zinc-blende CdTe (space group F-43m) by CHGNet 0.3.0+D3(BJ) (machine-learned potential) (remark: without LO-TO splitting) → highest optical phonon frequency at Γ 115 cm-1 [experiment: highest zone-centre phonon 141 cm⁻¹ (Raman scattering)]
Mg2FeIr5C2 (space group No. 127) by DFT-PBE → net spin moment 0.34 μB per atom
YScTa2O8 (space group No. 3), under uniaxial strain of -0.8% in the [010] direction by DFT-PBEsol → cell volume per atom 12.0 Å³ per atom
Co3PtGeSi3 (space group No. 146), under biaxial strain of -2.4% in the (0001) plane by DFT-PBE → cell volume per atom 11.9 Å³ per atom
ordered HfS1.8Se0.2 (space group No. 156) by PBE+D3(BJ) → mass density 6.403 g cm⁻³, average nearest-neighbor distance 2.544 angstrom, a 3.610 angstrom, lattice constant c 28.94 angstrom, Hf-site bond length averaged over the 6 nearest neighbours 2.549 angstrom
ordered Sn0.5Si0.5O2 (space group No. 47), pressure: 20 GPa by DFT (r2SCAN) → calculated VBM–CBM gap 3.50 eV
cubic Si3N4 by DFT-PBE → calculated VBM–CBM gap 3.41 eV [experiment: band gap 4.8 eV (cubic spinel, powder, soft X-ray absorption and emission spectroscopy)]
TiS2, nanosheet by HSEsol → EA 5.54 eV
TlGeI3 (space group No. 160), +1.6% uniaxial deformation along [0001], cell otherwise fixed by HSE06@PBE → calculated VBM–CBM gap 1.41 eV
NaSrTa2O6 (space group No. 65), under biaxial strain of -1% in the (001) plane by DFT-PBEsol → calculated VBM–CBM gap 0.00 eV
WS2, nanosheet, isotropic in-plane strain of -0.5% by DFT-PBE → EA 3.82 eV
ScV5Si5 (space group C2/m) by DFT-PBE → net spin moment 0.00 μB per atom
ordered Hg0.6Zn0.2Cd0.2Se0.2Te0.8 (space group No. 8), under biaxial strain of +2.4% in the (010) plane by AM05 → total energy per atom referenced to zero strain 8.416 meV atom⁻¹, mean in-plane stress σ_∥ (positive = tensile) 1.717 GPa
ordered In0.75Ga0.25Te0.5Se0.5 (space group No. 156), under biaxial strain of +1.6% in the (0001) plane by PBE+D3(BJ) → relative change in the (0001) interplanar spacing -1.152 %
CaH2 (space group No. 136) by HSEsol → calculated VBM–CBM gap 3.68 eV
HgPbSTe (space group No. 160) by DFT (LDA) → a 4.223 angstrom, lattice constant c 25.25 angstrom, mass density 7.248 g cm⁻³, average nearest-neighbor distance 2.733 angstrom
cubic CuRh2O4, under uniaxial strain of +0.75% in the [110] direction by DFT-PBEsol → net spin moment 0.11 μB per atom
Zn2Al3 (space group No. 12), under biaxial strain of +1% in the (100) plane by MACE-MPA-0 (machine-learned potential) → total energy per atom referenced to zero strain 0.507 meV atom⁻¹, mean in-plane stress σ_∥ (positive = tensile) 0.514 GPa
TaVRe2 (space group No. 10), at the lattice parameters of TaNbRe2 by rev-vdW-DF2 → calculated VBM–CBM gap 0.00 eV
HgGeBr6, sheet by DFT (LDA) → EA 5.49 eV
SiO2 (space group P213), +2.4% uniaxial strain along [110] by DFT-PBEsol (remark: doubtful) → hole effective mass (harmonic mean over directions) 1.991 mₑ
ordered Cd0.5Hg0.5S (space group No. 115), under +4.5% shear between [110] and [001] by DFT (r2SCAN) → total energy per atom referenced to zero strain 3.888 meV atom⁻¹, tangential stress 1.080 GPa
LiIrZn2 (space group No. 225) by DFT-PBE → average DOS within approximately ±0.2 eV of the Fermi level 0.286 states/eV per atom, average Fermi velocity 8.798 10⁵ m/s
ZnSn2GeO4 (space group No. 8), under biaxial strain of -2.4% in the (100) plane by MACE-MPA-0 (machine-learned potential) → total energy per atom referenced to zero strain 8.669 meV atom⁻¹, mean in-plane stress σ_∥ (positive = tensile) -3.596 GPa